Calculated properties

compound & space group & system & method & atomic volume [Å³/atom] & observed \\
\hline
YScInN3 & P3m1 & uniaxial [0001] strain of -2% & PBEsol & 13 & - \\
ZrTi6N7 & R-3m & at 20 GPa & r2SCAN+rVV10 & 9 & - \\
GePbCSn & Pmm2 & - & PBE & 25 & - \\
Ti2NbTa2C5 & R3m & -1% biaxial strain parallel to (0001) & PBE & 11 & - \\
CaCH2O3Cl & C2/m & +1% biaxial strain parallel to (001) & SevenNet-l3i5 (machine-learned potential) & 12 & unstrained CaCH2O3Cl (C2/m): volume = 11.88 Å³/atom (diffraction) \\
sodium chloride & P63/mmc & initial space group P-62m & PBE & 24 & NaCl (Fm-3m): volume = 21.99 Å³/atom (293 K, diffraction) \\
tantalum ditelluride & Pa-3 & - & LDA & 25 & TaTe2 (C2/m): volume = 26.32 Å³/atom (diffraction) \\
Au3Cu5Sb8 & P-3m1 & - & PBEsol & 20 & - \\